{"formula": "Cs12Zr6AsF33", "sg": "P1", "xc": "r2SCAN", "volume [Å³/atom]": 21}
{"formula": "ikunolite (Bi4S3)", "sg": "R-3m", "xc": "r²SCAN+rVV10", "volume [Å³/atom]": 28, "experiment": "volume 27.83 Å³/atom (diffraction)"}
{"formula": "IrYP", "sg": "#109", "xc": "PBEsol", "phonon-limited resistivity at 300 K [μΩ cm]": 70}
{"formula": "ErSc3O6", "sg": "I212121", "xc": "r2SCAN", "density [g/cm³]": 5.30, "energy above competing phases [meV/atom]": 17}
{"formula": "Cu₃Nd₄Sb₄As₄", "sg": "#111", "xc": "r2SCAN", "density [g/cm³]": 7.41, "energy above competing phases [meV/atom]": 52, "states at Fermi level [per eV per atom]": 0.30}
{"formula": "AlHSe", "sg": "P3m1", "xc": "a calculation of masses (PBEsol's bands fitted to HSE06's, with spin-orbit coupling)", "assured density-of-states mass of the electrons in HSE06 [mₑ]": 1.97}
{"formula": "AlBeThC₂", "sg": "#156", "case": "wavelength: 633, thickness: 10", "xc": "r2SCAN", "chroma C*": 5, "share of sunlight that a flat surface absorbs [%]": 58, "transmittance of daylight through a film 10 nm thick [%]": 36, "width of the hyperbolic range of photon energy [eV]": 0.50, "contrast of the reflectance between polarisations at 633 nm [points]": 10}
{"formula": "Zn₄CuPS₃", "sg": "#156", "xc": "r2SCAN", "computed least direct gap [eV]": 0.41}
{"formula": "BaPt4Sn12", "sg": "Im-3", "xc": "a learned potential, at 300 K with vibrations, on a structure that the potential relaxed and DFT didn't", "volume at 300 K with vibrations by a learned potential [Å³ per atom]": 24.65}
{"formula": "Ag₂BaGeSe₄", "sg": "#23", "xc": "HSE06", "computed least direct gap [eV]": 0.92, "experiment": "band gap 1.57 eV (orthorhombic)"}
{"formula": "Sn₃Sr", "sg": "#221", "xc": "r2SCAN", "density [g/cm³]": 6.48, "cohesive energy [eV/atom]": 3.27, "states at Fermi level [per eV per atom]": 0.209}
{"formula": "rock-salt CsF", "sg": "#225", "case": "gap: HSE06, wavelength: 589, thickness: 500", "xc": "r²SCAN with independent particles and HSE06's gap, at long wavelengths", "long-wave refractive index by independent particles": 1.52, "long-wave birefringence by independent particles": 0.000, "experiment": "refractive index 1.478 (291 K)"}